Simulation summary

At the GGA-PBEsol level, La2AlNiO6 (P4/mmm) (+0.5% isotropic strain within the (001) plane) (remark: doubtful) shows a DOS within ~0.2 eV of EF of 0.098 states/eV per atom, a spin polarization P close to the Fermi level of 0.49 % and a largest atomic spin magnetic moment of 0.151 Bohr magnetons. At the PW91 level, IrCo3 (Cmc2_1) shows a DOS within ~0.2 eV of EF of 1.149 states/eV per atom, a spin polarization P close to the Fermi level of -17.22 % and a largest atomic spin magnetic moment of 1.763 Bohr magnetons. According to GGA-PBE, ordered NbW0.5Mo0.5 (Cmm2) (uniaxially strained by +1.6% along [100], zero transverse strain) has a DOS within ~0.2 eV of EF of 0.668 states/eV per atom, a Fermi velocity averaged over the Fermi surface of 5.932 10⁵ m/s, an E_strained − E_unstrained of 4.256 meV per atom and a uniaxial stress σ (positive in tension) of 5.699 GPa. At the GGA-PBE level, W2Mo (P-3m1) shows a DOS within ~0.2 eV of EF of 0.496 states/eV per atom and a Fermi velocity averaged over the Fermi surface of 7.901 10⁵ m/s. At the PBEsol+D3(BJ) level, TlGaPAs (P3m1) (+2% uniaxial strain along [0001]) (remark: doubtful) shows a DOS within ~0.2 eV of EF of 0.053 states/eV per atom. At the optB88-vdW level, LiZrNbAg (Pmm2) (+2% biaxial strain in the (100) plane) shows a DOS within ~0.2 eV of EF of 0.998 states/eV per atom. At the LDA level, β-Sn (I41/amd) shows a DOS within ~0.2 eV of EF of 0.453 states/eV per atom and a Fermi velocity averaged over the Fermi surface of 13.10 10⁵ m/s. At the optB88-vdW level, NiAs-type nickel bismuthide (P6_3/mmc) (ε_[0001] = +1%, uniaxial) shows a DOS within ~0.2 eV of EF of 0.665 states/eV per atom, a Fermi velocity averaged over the Fermi surface of 6.112 10⁵ m/s, an E_strained − E_unstrained of 0.394 meV per atom and a uniaxial stress σ (positive in tension) of 0.627 GPa. At the WC level, PtPdNi2Ge4 (Pm) (remark: doubtful: the average over energy may be far from the value at the Fermi level itself, and can even change the other way) shows a DOS within ~0.2 eV of EF of 0.351 states/eV per atom. In the lab, Co (Fm-3m) shows a Young's modulus of 199.7 GPa (β (fcc), 298 K) and a C11 of 225 GPa (298 K). In the lab, Co (P63/mmc) shows a shear modulus of 77.47 GPa (polycrystal, averaged literature data, extrapolated to 0 K with empirical linear temperature law). According to LDA, fcc cobalt has a DOS within ~0.2 eV of EF of 1.365 states/eV per atom, a Fermi velocity averaged over the Fermi surface of 3.281 10⁵ m/s, a spin polarization P close to the Fermi level of -41.14 %, a Voigt–Reuss–Hill shear modulus of 125.4 GPa, an aggregate Young's modulus Y (VRH) of 323.4 GPa and a second-order elastic constant C11 of 354.8 GPa. At the GGA-PBEsol level, Sn5Si3 (P1) shows a DOS within ~0.2 eV of EF of 0.286 states/eV per atom. At the SCAN level, ordered Nb0.5Ta0.5 (P4/mmm) shows a DOS within ~0.2 eV of EF of 1.108 states/eV per atom. At the LDA (VWN) level, a sheet of HfMoS4 shows a DOS within ~0.2 eV of EF of 0.515 states/eV per atom. According to LDA, ordered Ta0.6Nb0.4Ru (P4/mmm) (-3% isotropic strain within the (110) plane) has a DOS within ~0.2 eV of EF of 1.025 states/eV per atom. At the GGA-PBE level, PbGe2 (P-3m1) (fixed SnGe2 cell) shows a DOS within ~0.2 eV of EF of 0.141 states/eV per atom. According to GGA-PBE, PdNi3In2 (P-6m2) (-1.5% isotropic strain within the (0001) plane) has a DOS within ~0.2 eV of EF of 0.815 states/eV per atom.